## hydroxyl topaz (Al₂SiO₄(OH)₂) (space group Pnma, #62)
LAK results
cell parameter a: 8.973 Å
b-axis length: 8.558 Å
lattice constant c: 4.686 Å

## 1T-titanium disulfide
HSE06 results
cell parameter a: 3.407 Å
lattice constant c: 6.518 Å
expt.: a = 3.405, c = 5.691 Å (C6)

## wolframite indium tantalate
r²SCAN+rVV10 results
cell parameter a: 4.832 Å
b-axis length: 5.779 Å
lattice constant c: 5.154 Å
lattice parameter β: 91.30 °
expt.: a = 4.826, b = 5.775, c = 5.155 Å (wolframite, powder XRD, on the paper's own axes)

## GdIn₃ (space group Pm3̄m, #221)
HSE06 results
cell parameter a: 4.647 Å
expt.: a = 4.61 Å (AuCu3 type, X-ray diffraction)